First-principles data

rev-vdW-DF2 run on isolated Rh atom on 2×1-reconstructed Si(100) with each dimer atom capped by one Cl, allowing chemical reaction with the surface (remark: the same calculation in r2SCAN+rVV10 missed its lab check; an atom lies within the surface; it reacts with the surface, and a lower structure may well be missing) finished: adatom binding energy E_b, free-atom reference (positive = bound) = 5.21 eV
HSE06 on r2SCAN geometries run on amorphous InGaZnO4 of low density (4.75 g/cm³), In atom (neighbours O at 2.06, 2.12 and 2.12 Å; nearest metal Zn at 3.10 Å; 1.82 Å from the defect) with the most spin in its sphere at an O vacancy (charge +1; the missing O was bonded to 1 In, 1 Ga and 1 Zn; nearest metals In at 1.8 Å, Zn at 2.0 Å, Ga at 2.8 Å, In at 3.6 Å and Zn at 4.0 Å) (remark: not checked against measurements; a learned potential made the glass; this method's Ga and In couplings were 30 to 70% too small in two measured radicals; the isotropic part lacks core polarization; this form is never the stable one in HSE06) finished: ¹¹⁵In Fermi contact hyperfine coupling = 4277 MHz, ¹¹⁵In hyperfine interaction along the principal axis of weakest coupling = 4160 MHz, principal value of A(¹¹⁵In) with the second-largest magnitude = 4166 MHz, largest-magnitude principal value of the ¹¹⁵In hyperfine tensor = 4505 MHz
r2SCAN with semicore states run on amorphous phase of In-Ga-Zn-O with 2:1:3 cation stoichiometry, O atom (bonded to 1 In, 1 Ga and 2 Zn at 1.86 to 2.20 Å) (the higher in coupling of 2 such), pristine, quenched model 2 (remark: such values missed their lab check; a learned potential made the glass) finished: ¹⁷O NMR quadrupolar coupling parameter C_Q = 2.60 MHz
BEEF-vdW on rescaled rev-vdW-DF2 geometries run on one fluorine atom incorporated on the silicon sublattice of NiSi at 4.9 Å below the Ni/Si-terminated (111) face, shortest axis b, longest axis c (remark: the same calculation in rev-vdW-DF2 missed its lab check on pure metals) finished: substitutional formation energy E_f (μ_F from gaseous HF minus 1/2 H2, μ_Si from bulk solid Si) = 2.61 eV
optB88-vdW//rev-vdW-DF2 run on reaction Ir(EtCp)(chd)* + O* → Ir(cyclo[C(CHCH3)CHCHCHCH])(chd)* + OH* on Ir(211), chd: 1,3-cyclohexadiene (remark: the same calculation in rev-vdW-DF2 missed its lab check) finished: barrier height from the separately adsorbed reactants = 2.03 eV
r2SCAN+rVV10 run on amorphous Si3N4 with 4.3 NH2 and 4.3 NH per 100 Å² of surface, reaction C2H5S2* + H* → ethanedithiol at a full inhibitor layer of 1,2-ethanedithiol (bound by ethanedithiol + NH2* → C2H5S2* + NH3; 3.4 per nm²), supercell area of 1.16 nm² (remark: one patch of a glass that a learned potential made; the reference surface relaxed to a lower form; the slab has a lower form) finished: Bader partial charge on the reacting Si atom in the transition-state structure = 3.09 e, Bader partial charge on the reacting N atom in the transition-state structure = -2.24 e, Bader partial charge on the reacting H atom in the transition-state structure = 0.27 e, Bader partial charge on the reacting S atom in the transition-state structure = -0.46 e
HSE06 on r2SCAN geometries run on amorphous phase of In-Ga-Zn-O with 4:2:3 cation stoichiometry, In atom (bonded to 5 O; to 6 O without the defect; 2.31 Å from the defect) at an O vacancy (charge +2; the missing O was bonded to 2 In and 2 Ga; nearest metals Ga at 2.3 Å, In at 2.3 Å, Ga at 2.6 Å, In at 2.6 Å and In at 3.4 Å) (remark: such values missed their lab check, which had only other elements; a learned potential made the glass) finished: C_Q(¹¹⁵In) = -107 MHz
RPBE//rev-vdW-DF2 run on CoH(PF3)2* fragmentation step giving CoH(PF3)* + PF3* on a CoSi(100) slab with an Co/Si mixed termination finished: activation energy from the adsorbed reactant = 0.68 eV
r2SCAN meta-GGA run on GaN (gallium mononitride), nitrogen-on-gallium antisite defect, charge +1, C3v symmetry, local vibrational mode: the 5th highest of 5, 2-fold degenerate, in a phonon gap (remark: its lab check passed, but had no case like this) finished: harmonic wavenumber ν̃ = 354 cm-1, ν̃_harm (¹⁴N → ¹⁵N at the defect's N) = 352 cm-1
B2GP-PLYP-D3(BJ)//ωB97X-D3(BJ) run on gas-phase dissociative electron attachment e⁻ + Ti(MeCp)I3 → Ti(MeCp)I2 + I⁻ (remark: not checked against measurements) finished: reaction threshold energy from thermochemistry at 0 K = -0.10 eV
rev-vdW-DF2 with spin-orbit coupling run on 5-layer stack of BN in Ab Bc Cb Ba Ac stacking, stacking order: bottom → top, anions: uppercase (remark: not checked against measurements) finished: E_C(M) − E_vac,top = -1.603 eV, contribution of layer 1 from the bottom to the conduction band minimum = 2 %, contribution of layer 2 from the bottom to the conduction band minimum = 10 %, contribution of layer 3 from the bottom to the conduction band minimum = 25 %, contribution of layer 4 from the bottom to the conduction band minimum = 33 %, contribution of layer 5 from the bottom to the conduction band minimum = 30 %
a mean-field microkinetic model on r2SCAN+rVV10//rev-vdW-DF2 (worse than guessing on published processes) run on TiSi2 growth by thermal ALD from successive pulses of TiF4, SiHCl3 and H2 on a C54-TiSi2(111) substrate with Si termination, doses: 10 Pa for 2 s then 100 Pa for 10 s then 100 Pa for 10 s, with 5 s purges (remark: this model missed its lab check; some by-products' volatility is assumed; saturation is unsure, as dense layers rebuild the surface; self-limited growth, off the film's composition) finished: net Si loading per cycle at T = 200 °C = 0.26 atoms/nm², net Ti loading per cycle at T = 200 °C = 0.26 atoms/nm²
LC-ωPBE-D3(BJ)/SMD//B3LYP-D4 with no outer waters run on aqueous conversion of C4H5O5⁻ (singlet, closed by a hydrogen bond from an acidic OH to another of its oxygens, protonated at alcohol O and carboxyl O) to C4H5O5⁻ (singlet, protonated at alcohol O and carboxyl O), ligand, in any protonation state: L-malate (remark: not checked against measurements) finished: ΔG° at 25 °C = 16.8 kJ/mol
r2SCAN+rVV10//rev-vdW-DF2 run on surface reaction Ti(CH3)Cl3* → Ti(CH2)Cl3* + H* on the Al-terminated γ-TiAl(110) surface (remark: this method puts whole depositions too far uphill; the slab's lower magnetic state isn't used) finished: reaction energy E_rxn, non-interacting separate adsorbates = 0.06 eV
LAK + Landauer transport run on WSi2/TaN/WSi2 heterostructure with C11b (110) leads and a rocksalt (111) spacer that is N-terminated and 7 atomic planes thick, bottom-up layer order, 3:7:3 surface meshes in the common cell, largest strain 3.4%, in-plane misorientation of close-packed rows 19° between layers 1 and 2 and 19° between layers 2 and 3 (remark: the same calculation in r2SCAN missed its lab check on sharp joins of pure metals; an idealized interface; a layer is distorted or partly rebuilt; sensitive to the cell, as the crystal has few channels; a lower structure may exist) finished: area-specific resistance = 40.5 fΩ m², mean electron reflection probability = 84.1 %, areal Landauer conductance = 0.02075 ×10¹⁵ S/m²
rev-vdW-DF2 run on cubic titanium(IV) bromide finished: volume = 35.5 Å³ per atom [observed: volume 35.67 Å³/atom (diffraction)]
rev-vdW-DF2 run on elementary step *Ni(tmeda)Cl2 + *AlH2 → *Ni(tmeda)Cl + *AlH2Cl on NiAl(110) (Al/Ni-terminated), tmeda: tetramethylethylenediamine (remark: this method missed its lab check; the saddle is only one stage's, and another may be higher; DFT didn't follow the whole path) finished: barrier height from the separately adsorbed reactants = 0.17 eV
harmonic transition-state theory on rev-vdW-DF2 run on SiH2F2(a) → SiHF2(a) + H(a) on the Si-terminated (112) face of the tetragonal polymorph of MoSi2 (remark: this method missed its lab check on barriers; the barrier may be too low, as DFT didn't follow the whole path) finished: log10(k_f/s⁻¹) at 200 °C = 7.4, log10(k_f/s⁻¹) at 300 °C = 8.0, log10(k_f/s⁻¹) at 400 °C = 8.5, lg(k_rev/s⁻¹) at 300 °C, site-normalised, unit coverages = 0.0, reactive sticking coefficient at 300 °C (log10) = -5.1
r2SCAN meta-GGA run on amorphous In-Zn oxide (In:Zn = 1:5), Zn atom (bonded to 4 O; 2.41 Å from the defect) at an O vacancy holding two H (charge +2; as one H on metal and a hydroxyl; the missing O was bonded to 3 In; nearest metals In at 2.1 Å, In at 2.2 Å, In at 2.9 Å, Zn at 3.5 Å and In at 3.6 Å) (remark: not checked against measurements; a learned potential made the glass; without the cell's charged background, about 0.2 eV higher per unit of positive charge; with the core hole its sign may differ) finished: initial-state Zn 1s binding energy relative to the average for zinc in the defect-free film = 0.09 eV, ΔE_B(Zn 1s, initial state) with respect to the same site in the defect-free cell = 0.42 eV
TASK run on V_O near the SiO2/Si(001) interface, model 2, at a depth of 0.2 Å in amorphous SiO2 from interface 1, 2-fold coordinated by Si (remark: one site in one model; one charge is only metastable; not converged with the cell's size; the same calculation in HSE06 missed its lab check) finished: E(+2/+1) − E_V, with E_V of Si = -0.60 eV, E(+2/0) − E_V, with E_V of Si = -1.49 eV
ωB97M-V//r2SCAN+rVV10 run on InF3(01-12) surface, reaction In* + F* + SiI4(g) → InI* + SiFI3(g) at a top In atom (originally bonded to 6 F), cell area 1.17 nm² (remark: not checked against measurements) finished: energy of reaction for ligand uptake = -1.17 eV
r2SCAN meta-GGA run on amorphous phase of In-Ga-Zn-O with 1:3:2 cation stoichiometry, Ga atom (bonded to 4 O; 2.51 Å from the defect) at interstitial H (charge -1; as a hydroxyl; nearest metals Ga at 2.5 Å, Zn at 2.5 Å, Ga at 2.6 Å, In at 3.0 Å and Zn at 3.4 Å) (remark: such values missed their lab check; a learned potential made the glass; metals trap two of the electrons, and in HSE06 such forms are almost never as stable as charge +1) finished: ⁷¹Ga NMR quadrupolar coupling parameter C_Q = 25.2 MHz, EFG tensor asymmetry = 0.30
HSE06 on r2SCAN+rVV10 geometries run on an SnS-type monolayer of SnS, at -2% biaxial strain, relaxed from a polar start (remark: not checked against measurements) finished: computed E_gap = 2.04 eV
ωB97M-V//ωB97X-D3(BJ) run on electron-attachment-induced NH2 loss from gas-phase Sn(NH2)4 giving Sn(NH2)3⁻ (remark: not checked against measurements) finished: reaction threshold energy from thermochemistry at 0 K = 1.14 eV
ωB97M-V//ωB97X-D3(BJ) run on gas-phase EI fragmentation SiCl2(OH) + e⁻ → [SiCl(OH)]⁺ + Cl + 2e⁻ (remark: not checked against measurements) finished: reaction threshold energy from thermochemistry at 0 K = 12.01 eV
ωB97M-V/SMD//B3LYP-D4 run on the aqueous cleavage of the Ge-Si bond of Ge(SiH3)2F-SiH3 (a cluster model of SiGe) by water, 3 further explicit waters, in pure water, associative path (remark: this method missed its lab check) finished: electronic energy change on forming the reactant complex from the isolated reactants = -34.6 kJ/mol, ΔE_el(TS2, Ge–Si cleavage + 2 H transfers) vs. separated reactants = 135.6 kJ/mol, product complex (PC) electronic energy relative to infinitely separated reactants = -37.9 kJ/mol
optB88-vdW//rev-vdW-DF2 run on bromine transfer from adsorbed Al(N(CH3)2)Br to the Al-terminated Al3Ta(110) surface leaving adsorbed Al(N(CH3)2) (remark: this method puts whole depositions too far uphill) finished: reaction energy E_rxn, non-interacting separate adsorbates = 0.71 eV
r2SCAN+rVV10 on rescaled rev-vdW-DF2 geometries run on one antimony atom incorporated on the tantalum sublattice of TaSi2 at 1.2 Å below the silicon-terminated (10-12) face, optimized geometry has Sb off its nominal site (remark: the same calculation in rev-vdW-DF2 missed its lab check on pure metals) finished: substitution energy of Sb for Ta (Sb referenced to gas-phase SbH3 minus 3/2 H2, Ta to solid Ta) = 0.63 eV
HSE06 hybrid DFT run on AlN (aluminium nitride), nitrogen vacancy, charge +2, spin 1/2, about C3v symmetry, nucleus: N with 4 Al at 1.82 to 1.93 Å, 3.17 Å from the atom with the most spin, mean of 3 alike finished: p-projected spin magnetization within the atom's PAW sphere = 0.010 electrons
r2SCAN-D4//ωB97X-D3(BJ) run on gaseous WCl4(NH2)⁻, triplet, anion of: amidotetrachlorotungsten (remark: the singlet is spin-contaminated, so the true gap is probably about twice this) finished: E_el(S = 0) − E_el(S = 1) = 0.34 eV
r2SCAN ΔSCF run on amorphous Ga-Zn mixed oxide with a molar Ga-to-Zn ratio of 5:1, Ga atom (with a share of the trapped electrons; neighbours O at 1.88, 1.91 and 2.01 Å; nearest metal Ga at 2.64 Å; 1.57 Å from the defect) at an O vacancy (charge 0; the missing O was bonded to 3 Ga; nearest metals Ga at 1.6 Å, Ga at 1.6 Å, Ga at 2.3 Å, Ga at 3.3 Å and Ga at 3.7 Å) (remark: not checked against measurements; a learned potential made the glass) finished: Ga 2p binding energy relative to the average for gallium in the defect-free film = -0.45 eV
r2SCAN meta-GGA run on O-substituted wurtzite Ga0.75Sc0.25N (anion-site fraction 12.5%) with compensating cation vacancies (cation-site fraction 4.17%), zero stress, one Ga34Sc12N42O6 SQS supercell, coherent switching path through the planar layered-hexagonal structure (remark: the same calculation in r2SCAN+rVV10 missed its lab check; real films switch at far lower fields) finished: forward intrinsic coercive field (maximum-slope estimate from the switching path) = 27.2 MV/cm, backward intrinsic coercive field (maximum-slope estimate from the switching path) = 26.7 MV/cm